DFT results

epsilon-GaSe | PBE+D3(BJ) | length of lattice vector a 3.774 Å | lattice parameter c 15.84 Å | theoretical density 5.055 g cm⁻³ | nearest-neighbor distance averaged over all atoms 2.460 Å | smallest separation between any gallium atom and another atom 2.443 Å; vs measured: a = 3.755 Å; GaSe (hexagonal, layered): density = 5.03 g/cm³
ZnGeN2 (space group No. 160), under an applied pressure of 6 GPa | PBEsol | length of lattice vector a 3.151 Å | lattice parameter c 15.59 Å | theoretical density 6.170 g cm⁻³ | nearest-neighbor distance averaged over all atoms 1.864 Å | minimum distance from Zn to its nearest neighbors 1.935 Å | first-shell Zn bond distance (max.) 2.041 Å
Fe2Co2Ni3 (space group No. 107) | PBE | length of lattice vector a 2.496 Å | lattice parameter c 24.95 Å | theoretical density 8.668 g cm⁻³ | nearest-neighbor distance averaged over all atoms 2.489 Å
PdPt3Ni4Si8 (space group Pm), at 10 GPa | PBEsol | length of lattice vector a 7.751 Å | b-axis lattice constant 3.406 Å | lattice parameter c 7.753 Å | theoretical density 9.369 g cm⁻³ | nearest-neighbor distance averaged over all atoms 2.301 Å | minimum distance from Si to its nearest neighbors 2.230 Å
Ti3Cu2Al (space group No. 59), +2.4% uniaxial strain parallel to [010] | r2SCAN | length of lattice vector a 2.896 Å | b-axis lattice constant 8.843 Å | lattice parameter c 7.041 Å | theoretical density 5.482 g cm⁻³ | nearest-neighbor distance averaged over all atoms 2.606 Å | minimum distance from Ti to its nearest neighbors 2.697 Å
ordered GeS0.5Te0.5 (space group No. 6) | PBEsol | length of lattice vector a 4.176 Å | b-axis lattice constant 3.962 Å | lattice parameter c 5.822 Å | theoretical density 5.268 g cm⁻³ | nearest-neighbor distance averaged over all atoms 2.566 Å | β angle of the conventional unit cell 93.70 degrees
V6BiSb (space group P-6m2), +3% biaxial strain in the (11-20) plane | PBE | length of lattice vector a 5.764 Å | lattice parameter c 4.742 Å | theoretical density 7.945 g cm⁻³ | nearest-neighbor distance averaged over all atoms 2.529 Å | minimum distance from Sb to its nearest neighbors 2.786 Å | first-shell Sb bond distance (max.) 3.014 Å
Sr3CoIrO6 (space group No. 15) | PBE+U | length of lattice vector a 9.390 Å | b-axis lattice constant 9.654 Å | lattice parameter c 6.775 Å | β angle of the conventional unit cell 92.20 degrees
CdIn2Se4 (space group No. 121) | PBEsol | length of lattice vector a 5.772 Å | lattice parameter c 11.77 Å | theoretical density 5.573 g cm⁻³ | nearest-neighbor distance averaged over all atoms 2.614 Å | minimum distance from In to its nearest neighbors 2.608 Å | first-shell In bond distance (max.) 2.608 Å; vs measured: CdIn2Se4 (tetragonal pseudocubic, P-42m): density = 5.54 g/cm³
ordered Ge0.5Si0.5O2 (space group No. 4), +1.6% uniaxial strain parallel to [001] | PBEsol | length of lattice vector a 4.999 Å | b-axis lattice constant 5.035 Å | lattice parameter c 7.145 Å | theoretical density 3.042 g cm⁻³ | minimum distance from Si to its nearest neighbors 1.619 Å | first-shell Si bond distance (max.) 1.631 Å
Zr3HfO8 (space group R-3m), at 10 GPa | PBEsol | length of lattice vector a 3.532 Å | lattice parameter c 34.61 Å | theoretical density 7.728 g cm⁻³ | nearest-neighbor distance averaged over all atoms 2.157 Å | minimum distance from Zr to its nearest neighbors 2.165 Å | first-shell Zr bond distance (max.) 2.173 Å
NaMg14V (space group No. 187) | PBEsol | length of lattice vector a 6.338 Å | lattice parameter c 10.24 Å | theoretical density 1.930 g cm⁻³ | nearest-neighbor distance averaged over all atoms 3.078 Å
Ti4Nb2C3N3 (space group No. 6), ε_biax = +1.6% in the (001) plane | r2SCAN | length of lattice vector a 5.412 Å | b-axis lattice constant 3.113 Å | lattice parameter c 7.465 Å | theoretical density 6.012 g cm⁻³ | nearest-neighbor distance averaged over all atoms 2.161 Å | minimum distance from C to its nearest neighbors 2.131 Å
Li2PbSn (space group No. 123), +1.5% uniaxial strain parallel to [110] | PBE | length of lattice vector a 4.995 Å | lattice parameter c 3.489 Å | theoretical density 6.484 g cm⁻³ | nearest-neighbor distance averaged over all atoms 3.046 Å | minimum distance from Pb to its nearest neighbors 3.046 Å | first-shell Pb bond distance (max.) 3.046 Å
MoIn4 (space group Immm), at 2 GPa | PBEsol | length of lattice vector a 4.670 Å | b-axis lattice constant 6.053 Å | lattice parameter c 8.027 Å | theoretical density 8.128 g cm⁻³ | nearest-neighbor distance averaged over all atoms 2.752 Å | average In-site bond length (7 nearest neighbors) 2.896 Å
Mg4NiZnGe2 (space group P-3m1) | PBE | length of lattice vector a 4.267 Å | lattice parameter c 19.31 Å